DFT results

At the MACE-MPA-0 (machine-learned potential) level, AlB4As5 (Imm2) shows a volume of 15.4 Å³/atom.
At the WC level, Ba2Au2Zn (C2/m) (+1.6% biaxial strain in the (001) plane, other dimensions held) shows an electronic DOS in a window of about ±0.2 eV centered on the Fermi energy of 0.645 states/eV per atom.
According to HSE06+D3, GeCl3F3Si (C2/m) (at 3 GPa) has a theoretical band gap of 6.34 eV.
At the OFR2 level, Ni5PdSi3 (Amm2) shows an electronic DOS in a window of about ±0.2 eV centered on the Fermi energy of 0.296 states/eV per atom.
According to r²SCAN, MnCo5Ga6 (Immm) (remark: doubtful) has a volume of 12.1 Å³/atom.
According to MACE-MPA-0 (machine-learned potential), Ba2UCdO6 (Fm-3m) has a volume of 16.8 Å³/atom.
At the LDA (VWN) level, BaPbIrGe2 (I4mm) shows an electronic DOS in a window of about ±0.2 eV centered on the Fermi energy of 0.375 states/eV per atom.
At the r²SCAN level, VO (I-4m2) (remark: doubtful) shows a lattice parameter a of 3.106 angstrom and a unit cell dimension c of 4.863 angstrom.
According to optB86b-vdW, Ti2TaNbNi2Al10 (I4/mmm) has a net magnetization of 0.11 Bohr magnetons per atom.
According to r²SCAN, perovskite BaSnO3 (at 2 GPa) has a GH of 106.5 GPa, a Young's modulus (Voigt–Reuss–Hill average) of 263.8 GPa, a C11 of 311.4 GPa, a C12 of 96.77 GPa, a C44 of 105.9 GPa and a νH of 0.239. Measurements on BaSnO3 (Pm-3m) at ambient pressure find a Young's modulus of 244 GPa (powder, ultrasonic pulse-echo) and a Poisson's ratio of 0.221 (polycrystal, 95% dense, ultrasonic pulse-echo). Measurements on BaSnO3 (cubic, Pm-3m) at ambient pressure find a shear modulus of 99.9 GPa (ceramic).
At the MACE-MPA-0 (machine-learned potential) level, rock-salt ZrS shows a bulk modulus B of 137 GPa.
At the PBEsol level, Eu3MgPt4 (P4/mmm) (remark: without LO-TO splitting) shows a highest phonon wavenumber at q = 0 (without LO–TO splitting) of 272 1/cm.
At the PBE+U level, CaInNiO4 (P212121) shows a volume of 13.6 Å³/atom.
According to HSE06+D3(BJ), SrBi4O6Br2 (I4/mmm) (remark: doubtful) has a theoretical band gap of 0.62 eV.
At the r²SCAN+D3(BJ) level, C4H5NO3 (P212121) (at 1 GPa) shows a volume of 8.4 Å³/atom. In the lab, C4H5NO3 (P212121) at ambient pressure shows a volume of 9.60 Å³/atom (295 K, diffraction).
According to PBEsol, TiCoGe (P63mc) has a lowest optical-branch frequency at the BZ center (negative for an imaginary mode) of 133.6 1/cm.